kesterite Cu2ZnSnSe4 (space group I-4) by r²SCAN (remark: without LO-TO splitting) → highest phonon wavenumber at q = 0 (without LO–TO splitting) 225 1/cm; vs experiment: highest zone-centre phonon 236 cm⁻¹ (powder, Raman)
BaPdF6 (space group R-3) by r²SCAN (remark: without LO-TO splitting) → highest phonon wavenumber at q = 0 (without LO–TO splitting) 600 1/cm
trigonal Ag1 C2 N3 (space group P3121) by r2SCAN+rVV10 (remark: without LO-TO splitting) → highest phonon wavenumber at q = 0 (without LO–TO splitting) 2388 1/cm
NASICON-type Li3In2(PO4)3 (space group R-3) by r²SCAN (remark: without LO-TO splitting) → highest phonon wavenumber at q = 0 (without LO–TO splitting) 1238 1/cm
monoclinic C4H8Cl2CoO2 (space group C2/c) by r2SCAN+rVV10 (remark: without LO-TO splitting) → highest phonon wavenumber at q = 0 (without LO–TO splitting) 3129 1/cm
rhombohedral P2 S6 Si1 (space group R3) by r2SCAN+rVV10 (remark: without LO-TO splitting) → highest phonon wavenumber at q = 0 (without LO–TO splitting) 573 1/cm
Rb2PbSnCl6 (space group P21/c) by r2SCAN+rVV10 (remark: has imaginary modes; without LO-TO splitting) → highest phonon wavenumber at q = 0 (without LO–TO splitting) 239 1/cm
triclinic Bi1 In1 O8 Ta2 (space group P-1) by r²SCAN (remark: without LO-TO splitting) → highest phonon wavenumber at q = 0 (without LO–TO splitting) 872 1/cm